DFT results

crystal & space group & system & functional & remark & total magnetic moment per atom [Bohr magnetons per atom] & measured \\
\hline
Ga1 Ge1 Mn1 & P4/nmm, tetragonal & -1.2% (100) biaxial strain & DFT (PBEsol) & - & 0.55 & unstrained Ga1 Ge1 Mn1 (P4/nmm): saturation moment per atom 0.5533 μB (4.2 K, saturation magnetization) \\
Bi2 Mn2 Sr1 & P3̄m1, trigonal & - & WC & not the ground state & 1.88 & - \\
Mn1 W3 & Cmmm, orthorhombic & - & DFT (r2SCAN) & - & 0.58 & - \\
Cr2WRh9 & P-3m1 & - & HISS & doubtful: the cell isn't fully relaxed & 0.42 & - \\
Fe2 Zn3 & P3̄m1, trigonal & - & PBEsol+SOC & - & 0.82 & - \\
Co1 Fe2 Ni3 & P2/m, monoclinic & - & vdW-DF & - & 1.46 & - \\
In1 Ni3 & P6₃/mmc, hexagonal & - & hybrid DFT (HSE06) & - & 0.43 & - \\
Ba2SrRuO6 & I4/m & - & PBEsol+SOC & not the ground state & 0.20 & - \\
Cr1 Rb1 S2 & R3m, rhombohedral & - & DFT (LDA) & - & 0.75 & - \\
B2 Cr1 Fe1 & Amm2, orthorhombic & - & optB88-vdW & - & 0.55 & - \\
Cr2 Mo1 Rh9 & P3̄m1, trigonal & - & DFT (PBEsol) & - & 0.24 & - \\
Cd1 Fe1 Sn1 & P4/nmm, tetragonal & - & r2SCAN+rVV10 & - & 0.00 & - \\
Au1 Pr1 Si1 & P6₃mc, hexagonal & - & optPBE-vdW & - & 0.70 & - \\
Cu2 Fe1 Ni1 & I4̄m2, tetragonal & - & DFT (LDA) & - & 0.85 & - \\
FePd7 & Fm-3m & - & hybrid DFT (HSE06) & - & 0.74 & - \\
Cu2Sb-type MnAlGe & - & -1% [001] uniaxial strain & WC & - & 0.66 & MnAlGe (P4/nmm): net moment 0.567 μB/atom (extrapolated to 0 K, by magnetisation measurements, on a single crystal) \\
Co1 Mn1 Ru1 Sn1 & Pmmm, orthorhombic & - & WC & - & 1.01 & - \\
Fe3Ni & P63/mmc & - & PBEsol+SOC & not the ground state & 2.13 & - \\
Cu3 Ni4 & R3, rhombohedral & - & DFT (r2SCAN) & - & 0.29 & - \\
Co1 Cs2 F6 & Fm3̄m, cubic & - & LDA+U & - & 0.56 & - \\
Ag2 Cd1 Te4 V1 & I4̄2m, tetragonal & - & DFT (r2SCAN) & - & 0.13 & - \\
CsAg2CeCl6 & R3 & - & MGGAC & - & 0.10 & - \\
gamma′-Ni₃Al & - & +1.6% (001) biaxial strain & r2SCAN+rVV10 & - & 0.22 & unstrained Ni3Al (Pm-3m): saturation moment per atom 0.0563 μB (magnetization measurement) \\
Zr2VW & R-3m & - & WC & - & 0.00 & - \\
Co3GeAl2 & P4/mmm & - & rSCAN & - & 0.27 & - \\
In1 O4 Os1 & P2₁/c, monoclinic & - & DFT (PBEsol) & - & 0.08 & - \\
Cr3 Sb8 W1 & P422, tetragonal & -2.4% (110) biaxial strain & DFT (LDA) & - & 0.60 & - \\
Co2 Ru1 W1 & I4̄m2, tetragonal & - & HSE12s & - & 1.09 & - \\
O6 Pb1 Ru1 Te1 & P312, trigonal & +1% (0001) biaxial strain & DFT (PBEsol) & - & 0.22 & - \\
F2 Fe2 O1 Se2 Sr2 & I4/mmm, tetragonal & pressurized to 8 GPa & rVV10 & - & 0.76 & - \\
F6 Fe1 V1 & R3̄, rhombohedral & - & DFT (r2SCAN) & doubtful & 0.38 & - \\
Mn1 Ni4 & Immm, orthorhombic & - & DFT (PBEsol) & - & 0.96 & Ni0.8Mn0.2 (alloy): saturation moment per atom 0.43 μB (96 K, at elevated temperature, not extrapolated to 0 K, magnetization) \\